Calculated properties

Crystal, Symmetry, Case, Functional, Remark, Result, experiment
Ac3TiBi5, P63/mcm, -, r²SCAN+rVV10, -, total magnetic moment per atom 0.00 μB per atom, -
B2 PdAl, -, -, r²SCAN, "metallic, and in good metals electrons carry most of the heat", Wiedemann–Franz estimate of the electron thermal conductivity in PBEsol at room temperature 92.00 W/mK; average sound velocity v_m 3.06 km/s; longitudinal sound velocity along the fastest direction 6.16 km/s; minimum sound velocity over all directions 2.00 km/s; polycrystalline acoustic impedance 44.3 MRayl; amorphous limit of the lattice thermal conductivity at room temperature from the Cahill model 0.94 W/mK, -
LiScSe2, Fd-3m, -, r²SCAN, -, high-frequency dielectric constant 7.24, -
CsCaH3, P63/mmc, -, r²SCAN, -, theoretical density 2.43 g/cc; energy above the convex hull of competing phases 104 meV atom⁻¹; energy of cohesion 2.37 eV per atom, -
RbBF4, Cmcm, -, r²SCAN+rVV10, -, E_form -3.25 eV per atom, "RbBF4 (Pnma): formation enthalpy = -1880 kJ/mol (298.15 K, National Bureau of Standards critical evaluation of thermochemical measurements)"
ilmenite-type CaPbO3, R-3, -, "a calculation of effective masses (r²SCAN on HSE06's structure, without spin-orbit coupling)", -, minimum eigenvalue of the hole effective-mass tensor 3.62 m0; highest hole effective mass in any crystal direction 8.98 m0; separation ΔE between the top valence band and the next lower band at the hole band edge 0.19 eV; min[E_CB2(k) − E_CB1(k)] for k near the CBM (r2SCAN) 2.49 eV; smallest energy separation to the next band among states near the valence band maximum 0.00 eV, -
BaMg2In2, I4/mmm, -, r²SCAN+rVV10, -, E_form -0.42 eV per atom, -
TaSbO4, C2/c, -, r²SCAN, -, theoretical density 7.41 g/cc; energy above the convex hull of competing phases 6 meV atom⁻¹; energy of cohesion 6.06 eV per atom, "TaSbO4 (stibiotantalite, Pna21): density = 7.46 g/cm³"
NaHf3P4, R-3m, -, r²SCAN, -, volume per atom 19.5 Å³ per atom, -
K2AuBi, P63/mmc, -, r²SCAN+rVV10, -, volume per atom 32.7 Å³ per atom, -
LiCl, P42/mnm, -, r²SCAN, -, theoretical energy gap 6.61 eV, LiCl (Fm-3m): band gap = 9.4 eV
Si5O(PO4)6, R-3, -, r²SCAN, -, theoretical energy gap 6.69 eV, -
Heusler Au2ZrIn, Fm-3m, -, isotropic Eliashberg theory in PBEsol, -, isotropic Migdal–Eliashberg critical temperature 0.5 K, -
Ca2MgP2, Cmc21, -, r²SCAN, -, theoretical density 2.34 g/cc; energy above the convex hull of competing phases -9 meV atom⁻¹; energy of cohesion 3.78 eV per atom, -
KNaAgPS4, I-4, "gap: HSE06, wavelength: 1064, thickness: 500", r²SCAN, -, theoretical Kane energy E_P of the lowest direct interband transition 0.00 eV, -
NiCuAu2, P4/mmm, element: Ni, "r²SCAN, with a core hole", -, mean Ni 2p3/2 core-level binding energy from core-hole calculations 851.38 eV; range of Ni 2p3/2 core-level binding energies across sites 0.00 eV, -
rhombohedral GeSe, R3m, -, r²SCAN+rVV10, -, theoretical Kane energy E_P of the lowest direct interband transition 1.20 eV, -
NbON, Pca21, -, optB86b-vdW, -, total magnetic moment per atom 0.00 μB per atom, -
SmBiV2O8, I4132, -, HSE06, 4f levels left out, theoretical energy gap 4.00 eV, -
Sn2SeS, P21/m, -, HSE06 with spin-orbit coupling, -, theoretical energy gap 0.93 eV, -
ZrPt2Zn, Fm-3m, -, r²SCAN, -, E_form -0.90 eV per atom, -
δ-Y2S3, -, -, r²SCAN, -, theoretical density 3.80 g/cc; energy above the convex hull of competing phases 9 meV atom⁻¹; energy of cohesion 5.82 eV per atom, "density = 3.91 g/cm³ (monoclinic), cohesive energy = 5.91 eV per atom (heats of formation)"
Ca3Au4Zn2Ga5, Immm, -, r²SCAN, -, E_form -0.56 eV per atom, -
Mg2FeH6, Fm-3m, -, r²SCAN, -, theoretical Kane energy E_P of the lowest direct interband transition 0.00 eV; theoretical optical absorption edge minus bandgap 0.99 eV, -
KH2ClF6, C2/m, -, HSE06, -, high-frequency dielectric constant 1.77; minimum optical phonon frequency at q = 0 -34 1/cm; highest Γ-point phonon frequency including LO–TO splitting 3676 1/cm, -
Ca3Hg2I6, R-3m, -, r²SCAN, or more, heaviest principal electron mass 50 m0; highest hole effective mass in any crystal direction 50 m0, -
hexagonal CsAlF4, P-62m, temperature: 300, "PET-MAD, anharmonic (SCPH), on a structure that the potential relaxed and DFT didn't", -, "static ω_min in the supercell (SCPH, ML potential, T = 300 K) 32 1/cm; lowest cell-doubling ω_static (SCPH, 300 K, MLIP) 32 1/cm; anharmonicity measure σ^A at room temperature (SCPH, MLIP) 0.25; vibrational free energy at room temperature from SCPH with a machine-learned potential 15.1 meV atom⁻¹; lowest temperature of dynamical stability from SCPH with an MLIP 0.0 K", -
NdIrPt2Be2, Cccm, -, r²SCAN+rVV10, -, theoretical density 13.77 g/cc; energy above the convex hull of competing phases 6 meV atom⁻¹; electronic DOS g(E_F) 0.34 per eV per atom, -
LiMg4Sn2, P4/mmm, "wavelength: 250, thickness: 10", "PBEsol, from the optical spectrum", -, plasma frequency of the conduction electrons 4.79 eV, -
Ti2AlN MAX phase, -, -, r²SCAN, -, highest Γ-point phonon frequency without LO–TO splitting 600 1/cm; frequency of the lowest-lying optical mode 109 1/cm; phonon ω_rms 346 1/cm, -
BaIr2Al9, P6/mmm, -, r²SCAN, -, ρ(300 K) for 8 nm × 8 nm wire from r2SCAN 34.0 micro-ohm cm, -
Cd4PI5, Pmm2, -, r²SCAN+rVV10, -, E_form -0.55 eV per atom, -